{"compound": "ordered GaP0.25As0.75", "space_group": "Amm2", "system": "-1.5% biaxial strain parallel to (001)", "method": "r2SCAN", "hole mass (harmonic mean over directions) [m_e]": 0.156, "energy relative to the unstrained cell [meV/atom]": 4.212, "mean in-plane stress, positive in tension [GPa]": -2.080}
{"compound": "γ-Si3N4", "method": "HSEsol", "calculated smallest direct gap [eV]": 4.706, "lab value": "band gap = 4.8 eV (c (cubic))"}
{"compound": "LaGeSi", "space_group": "I-4m2", "method": "LDA", "volume [Å³ per atom]": 21.6}
{"compound": "rock-salt AgBr", "space_group": "Fm-3m", "method": "r2SCAN", "remark": "without LO-TO splitting", "highest zone-center phonon [cm⁻¹]": 83, "lab value": "highest zone-centre phonon = 85 cm⁻¹ (25 K, far-infrared reflection)"}
{"compound": "CoAs", "space_group": "Cmc2_1", "method": "vdW-DF2", "density of states within about 0.4 eV of the Fermi level [states/eV per atom]": 0.909}
{"compound": "NiPt6Ga", "space_group": "P4/mmm", "method": "SevenNet-0 (machine-learned potential)", "formation energy [eV per atom]": -0.25}
{"compound": "CsCNSe", "space_group": "Pnma", "method": "MACE-MPA-0 (machine-learned potential)", "remark": "without LO-TO splitting", "highest zone-center phonon [cm⁻¹]": 2067, "lab value": "highest zone-centre phonon = 2057 cm⁻¹ (powder, Raman)"}
{"compound": "NbPt3S6Se2", "space_group": "P2/m", "method": "r2SCAN+rVV10", "calculated band gap [eV]": 0.00}
{"compound": "cubic MoC", "space_group": "Fm-3m", "system": "on the lattice of NbC", "method": "PW91", "density of states within about 0.2 eV of the Fermi level [states/eV per atom]": 0.731, "mean Fermi velocity [10⁵ m/s]": 5.120, "largest spin moment on one atom [μB]": 0.000}
{"compound": "Si5Ge2Sn3", "space_group": "R3m", "system": "at 3 GPa", "method": "PET-OMat-S (machine-learned potential)", "volume [Å³ per atom]": 24.1}
{"compound": "MoCoNi2", "space_group": "F-43m", "method": "SevenNet-l3i5 (machine-learned potential)", "elastic constant C11 [GPa]": 168.8, "elastic constant C12 [GPa]": 238.0, "elastic constant C44 [GPa]": 88.90}
{"compound": "CdCo3O4", "space_group": "Pm", "method": "PBEsol", "remark": "not the ground state", "density of states at the Fermi level [states/eV per atom]": 0.757, "spin polarisation near the Fermi level [%]": -71.66, "largest spin moment on one atom [μB]": 2.509}